First-principles data

Task: estimate the LDA (VWN) result for tetragonal NiSnPF [P4/mmm] (12 GPa).
Answer: net magnetic moment μ 0.16 Bohr magnetons per atom

Q: What does GGA-PBEsol give for tetragonal InAuMn2 [P4/mmm]?
A: The net magnetic moment μ is 0.00 Bohr magnetons per atom.

Task: estimate the GGA-PBE result for monoclinic BiCoSb [P21/c].
Answer: net magnetic moment μ 0.00 Bohr magnetons per atom

Task: estimate the GGA-PBE result for FeWSn2 [P21] (+1.6% biaxial strain in the (010) plane).
Answer: net magnetic moment μ 0.53 Bohr magnetons per atom

Q: What does WC give for cubic MnMg [Pm-3m]?
A: The net magnetic moment μ is 0.00 Bohr magnetons per atom.

Task: estimate the revPBE result for hexagonal AgRu [P-6m2].
Answer: net magnetic moment μ 0.57 Bohr magnetons per atom

Q: What does r²SCAN give for cubic Ni4Cr3MgO12 [Im-3]?
A: The net magnetic moment μ is 0.60 Bohr magnetons per atom.

Q: What does r²SCAN give for AuFeOS [R3m] (+2.4% biaxial strain in the (0001) plane, other dimensions held)?
A: The net magnetic moment μ is 0.55 Bohr magnetons per atom.

Task: estimate the r²SCAN result for orthorhombic BiFe [Cmcm] (remark: not the ground state).
Answer: net magnetic moment μ 0.00 Bohr magnetons per atom

Q: What does RPBE give for MgAgAs-type NiErSb ((001) plane strained biaxially by -2.25%)?
A: The net magnetic moment μ is 0.98 Bohr magnetons per atom.

Q: What does r²SCAN give for hexagonal Ni2K2CsF9 [P63/mmc]?
A: The net magnetic moment μ is 0.14 Bohr magnetons per atom.

Q: What does GGA-PBE give for L10 FeNi [P4/mmm] (ε_[001] = -0.8%, uniaxial)?
A: The net magnetic moment μ is 1.64 Bohr magnetons per atom.
In experiments on unstrained Fe0.5Ni0.5 (alloy, Fm-3m), the saturation moment per atom is 1.69 μB (experimental value quoted from Swartzendruber et al.).

Q: What does RPBE give for cubic VKTl2F6 [Fm-3m]?
A: The net magnetic moment μ is 0.20 Bohr magnetons per atom.

Task: estimate the r²SCAN result for CoNiSi [F-43m].
Answer: net magnetic moment μ 0.66 Bohr magnetons per atom

Q: What does HSE06 give for hexagonal cesium manganese iodide [P63/mmc] ((0001) plane strained biaxially by +2%)?
A: The net magnetic moment μ is 0.00 Bohr magnetons per atom.

Task: estimate the GGA-PBE result for antiperovskite GaFe3N [Pm-3m] (magnetic moments reversed on every other (111) plane).
Answer: net magnetic moment μ 0.00 Bohr magnetons per atom

Q: What does GGA-PBE give for tetragonal Ni2Fe [I4/mmm]?
A: The net magnetic moment μ is 1.25 Bohr magnetons per atom.
As measured, Ni2Fe (alloy, Fm-3m) has a saturation moment per atom of 1.444 μB (2 K, SQUID).

Task: estimate the PBE+U result for monoclinic AlEu2Si [C2/c].
Answer: net magnetic moment μ 3.51 Bohr magnetons per atom

Q: What does GGA-PBEsol give for monoclinic Ni3Co2Fe5 [P2/m] (ε_[010] = +2%, uniaxial)?
A: The net magnetic moment μ is 1.77 Bohr magnetons per atom.

Task: estimate the TPSS result for orthorhombic Ni6PtFe [Pmm2] ((001) plane strained biaxially by -1.5%).
Answer: net magnetic moment μ 0.88 Bohr magnetons per atom

Task: estimate the r²SCAN result for hexagonal Fe4MnV [P-6m2] (remark: doubtful).
Answer: net magnetic moment μ 1.79 Bohr magnetons per atom

Q: What does PBE+U give for orthorhombic Rh6Fe2Eu3B6 [Fmmm]?
A: The net magnetic moment μ is 1.22 Bohr magnetons per atom.

Q: What does GGA-PBEsol give for monoclinic CrPdO2 [C2/m] (+2% (001) biaxial strain, out-of-plane dimension fixed)?
A: The net magnetic moment μ is 0.00 Bohr magnetons per atom.

Q: What does PBE+U give for monoclinic CrGe9O20 [C2/m]?
A: The net magnetic moment μ is 0.07 Bohr magnetons per atom.

Task: estimate the GGA-PBE result for tetragonal Ni2PrSb2 [I4/mmm] (remark: not the ground state).
Answer: net magnetic moment μ 0.47 Bohr magnetons per atom

Task: estimate the LAK result for monoclinic Ni5PtFe4 [P2/m] ((100) plane strained biaxially by -4.5%).
Answer: net magnetic moment μ 1.56 Bohr magnetons per atom

Task: estimate the GGA-PBE result for cubic Ga4Fe4Ca3 [I-43m].
Answer: net magnetic moment μ 0.59 Bohr magnetons per atom

Task: estimate the GGA-PBEsol result for Mn3Co2Ni7 [P2/m] (+0.8% biaxial strain in the (001) plane).
Answer: net magnetic moment μ 1.13 Bohr magnetons per atom

Q: What does GGA-PBE give for tetragonal RuCePO [P4/nmm] (10 GPa) (remark: doubtful: the run may have ended in a false, metastable or unconverged electronic or spin state)?
A: The net magnetic moment μ is 0.00 Bohr magnetons per atom.
As measured, RuCePO (tetragonal ZrCuSiAs type, P4/nmm) at ambient pressure has a saturation moment per atom of 0.1075 μB (single crystal, along c, 2 K, SQUID magnetization).

Task: estimate the r²SCAN result for trigonal Ni2CoFe [P-3m1].
Answer: net magnetic moment μ 1.52 Bohr magnetons per atom

Q: What does GGA-PBE give for Fe3Pd [Pm-3m] (remark: not the ground state; doubtful: the cells may be in different spin or electronic states, so their differences needn't come from the stated change)?
A: The net magnetic moment μ is 1.69 Bohr magnetons per atom.

Task: estimate the GGA-PBEsol result for tetragonal Ni6PtPd [P4/mmm] (shear strain of +2.25% between the [001] and [110] directions).
Answer: net magnetic moment μ 0.61 Bohr magnetons per atom